1. tetragonal MnPt8 [I4/mmm, #139], neutral platinum vacancy (next to 1 Mn and 11 Pt), supercell of 27 atoms: r2SCAN+rVV10 density of states within about 0.4 eV of the Fermi level 1.079 states/eV per atom, spin polarisation near the Fermi level 16.70 %, largest spin moment on one atom 4.154 μB
2. W3GeSi5, (110) slab, ~9 Å thick, outermost Ge replaced by Sn: HSE06 density of states within about 0.2 eV of the Fermi level 0.315 states/eV per atom
3. orthorhombic SrIr2In2 [Fmmm, #69]: LDA volume 21.7 Å³ per atom
4. Ti4GaGeN2 [P-6m2]: PET-OMAD-S (machine-learned potential) (remark: without LO-TO splitting) highest zone-center phonon 605 cm⁻¹
5. monoclinic Al5N4As [Cm, #8]: r2SCAN lattice constant a 5.537 Å, lattice constant b 16.82 Å, lattice constant c 3.172 Å
6. orthorhombic Te [P212121, #19], substitutional antimony atom (site 2 of 4), 1/32 substitution: r2SCAN+D3(BJ) substitution energy 0.49 eV
7. inverse Heusler Fe2CoSi [F-43m, #216], substitutional rhodium impurity at the cobalt site, 1/8 substitution: SevenNet-l3i5 (machine-learned potential) substitution energy 0.15 eV
8. wolframite-type MgMoO4: r2SCAN volume 10.9 Å³ per atom; vs measured: MgMoO4 (C2/m): volume = 13.23 Å³/atom (293 K, diffraction)
9. orthorhombic CaPtGe(100) [Imm2, #44], 6.5 Å thick film: SCAN+rVV10 (remark: doubtful: it includes the strain energy of another functional's geometry) surface energy 1.39 J/m²
10. hexagonal Ca3Bi2Sb(10-10) [P63/mcm, #193], 21.5 Å thick film: r2SCAN (remark: doubtful) work function 3.87 eV
11. orthorhombic ordered TiW0.5Mo0.5S4 [Imm2, #44], neutral sulfur vacancy (site 1 of 4), supercell of 24 atoms: optPBE-vdW (remark: doubtful: the average over energy may be far from the value at the Fermi level itself, and can even change the other way) density of states within about 0.4 eV of the Fermi level 0.385 states/eV per atom
12. cubic Ti3Ga(111) [Pm-3m, #221], 6.9 Å thick film: r2SCAN+SOC work function 4.19 eV
13. rhombohedral Pd2Te3 [R-3m, #166], neutral palladium self-interstitial, 35-atom host supercell, Pd-rich regime: PET-OMAD-S (machine-learned potential) formation energy -0.03 eV
14. La4GeP2Se [P-1]: optPBE-vdW (remark: doubtful: it includes the strain energy of another functional's geometry) formation energy -1.57 eV per atom
15. Li4H16As3PC4O12 [P1]: r2SCAN+D3(BJ) (remark: doubtful: the cell isn't fully relaxed) volume 10.2 Å³ per atom
16. orthorhombic Au4AgCu2 [Pbam, #55]: HSE06 density of states within about 0.4 eV of the Fermi level 0.252 states/eV per atom